Simulation summary

rev-vdW-DF2 run on FeAlO2Cl2 (Pmm2) (remark: not the ground state) finished: magnetic moment per atom = 0.68 Bohr magnetons per atom
RPBE run on IrRu2, (0001) film, approx. thickness: 13 Å, orientation: {111} (parent cubic basis), substitution: Co for outermost Ru finished: magnetic moment per atom = 0.63 Bohr magnetons per atom
DFT (LDA) run on 1T-chromium ditelluride finished: magnetic moment per atom = 0.78 Bohr magnetons per atom; vs expt.: saturation moment per atom = 0.7 μB (magnetisation)
DFT-PBE run on Co4Mn3WP4 (Pm) finished: magnetic moment per atom = 0.84 Bohr magnetons per atom
AM05 run on CoFe2(010) slab (Fmmm), 7.9 Å thick layer finished: magnetic moment per atom = 2.32 Bohr magnetons per atom
vdW-DF-C09 run on O4TaTi(010) slab (Cmmm), 6.8 Å thick layer finished: magnetic moment per atom = 0.16 Bohr magnetons per atom
LDA+U run on Al2Cl4CrMnO4 (Fmm2), sheet, 1L nanosheet finished: magnetic moment per atom = 0.58 Bohr magnetons per atom
DFT-PBEsol run on L11 NiCu (R-3m) finished: magnetic moment per atom = 0.00 Bohr magnetons per atom
DFT (LDA) run on FeNi3 (Fm-3m) finished: magnetic moment per atom = 1.08 Bohr magnetons per atom; vs expt.: FeNi3 (Cu3Au type, Pm-3m): saturation moment per atom = 1.2 μB (ordered, approximate)
DFT-PBEsol run on MnO3Zr (R3c) (remark: not the ground state) finished: magnetic moment per atom = 1.00 Bohr magnetons per atom
DFT (r2SCAN) run on sodium lanthanum oxide, (110) film, roughly 8 Å in thickness, outermost La sites occupied by Sm finished: magnetic moment per atom = 0.50 Bohr magnetons per atom
PBE+D3(BJ) run on vanadium diselenide (P-3m1), sheet, 2 monolayers (remark: not the ground state) finished: magnetic moment per atom = 0.15 Bohr magnetons per atom